Computed values

Within r2SCAN+rVV10, tetragonal ordered Mg0.5Cd0.5GeP2 (I-4) is found to have a density of 3.82 g/cc, an energy relative to competing phases of 4 meV/atom and a crystal binding energy relative to isolated atoms of 3.46 eV/atom.
Within r2SCAN, tetragonal NaFeN (P4_2/mmc) is found to have a mean atomic volume of 14 Å^3/atom.
Within r2SCAN, tetragonal Cs2HgNiCl6 (I4/mmm) is found to have a highest magnetic moment on any atom of 1.56 μB, a magnetization of 0.00 T and a lowest energy among non-FM spin configurations, referenced to FM of -61 meV per magnetic atom.
Within r2SCAN0, MgSiF6 (R-3) is found to have a theoretical bandgap of 11.9 eV.
orthorhombic Li2CuO2 (Immm) was studied in r2SCAN+rVV10, where its highest magnetic moment on any atom equals 0.64 μB, its magnetization equals 0.00 T and its lowest energy among non-FM spin configurations, referenced to FM equals -4 meV per magnetic atom. When Li2CuO2 (Immm) is measured, the ordered moment is 0.92 μB (for Cu, very low temperature) and the saturation moment per atom is 0.198 μB (single crystal, in a saturating field, 1.45 K, pulsed-field magnetization to 60 T).
Within r2SCAN, orthorhombic MnFe2B3 (Pnma) is found to have a mean atomic volume of 8 Å^3/atom.
rhombohedral Sr2LuSbO6 (R-3) was studied in r2SCAN, where its clamped-ion permittivity ε_∞ computed with the r2SCAN functional equals 3.76.
ZnCl2 (Pna21) was studied in r2SCAN, where its mean atomic volume equals 26 Å^3/atom. When ZnCl2 (P21/c) is measured, the volume is 25.33 Å³/atom (diffraction).